In3GaN4 (Pm), -1% biaxial strain in the (001) plane / PET-OMAD-S (machine-learned potential) / volume per atom 14.3 A^3/atom
15R-SZn (R3m, #160) / PET-OMAD-S (machine-learned potential) / volume per atom 19.2 A^3/atom [experiment: volume 19.85 Å³/atom (15-layer polytype, diffraction)]